PBE predicts that the (11-20) face of trigonal ordered Mg0.5Zn0.5O (P3m1) (slab thickness = 9.8 Å) has a calculated direct band gap of 2.112 eV. In the lab, Mg0.5Zn0.5O (alloy, P63mc) shows a band gap of 4.5 eV (film). optB86b-vdW predicts that the (001) face of monteponite (cadmium monoxide) (slab thickness = 18.8 Å) has a D(E) averaged from about 0.2 eV below to about 0.2 eV above E_F of 0.222 states/eV per atom. PBEsol gives a sheet of MoTe2 an ionization energy of 4.9 eV. PBEsol predicts that the (110) surface of zinc-blende GaAs (F-43m) (8.0 Å film) has an average nearest-neighbor distance of 2.449 Å, a distance between the top and bottom atomic planes of the slab of 6.561 Å and a separation of the closest pair of atoms of 2.435 Å.